First-principles data

Co3Ni4Rh2 (space group C2/m) | r²SCAN | net magnetization: 1.22 T | DOS spin polarization at EF: -68 %
Ba2NiOsO6 (space group Fm-3m) | r²SCAN+U | net magnetization: 0.36 T | DOS spin polarization at EF: 100 %; vs observed: Ba2NiOsO6 (P-3m1): saturation moment per atom = 0.071 μB (powder, 5 K, SQUID isothermal magnetization)
FePd2Pt intermetallic (space group P4/mmm) | r²SCAN | net magnetization: 0.82 T | DOS spin polarization at EF: -50 %
Ta2NiRh5 intermetallic (space group Pbam) | r²SCAN | net magnetization: 0.032 T | DOS spin polarization at EF: 11 %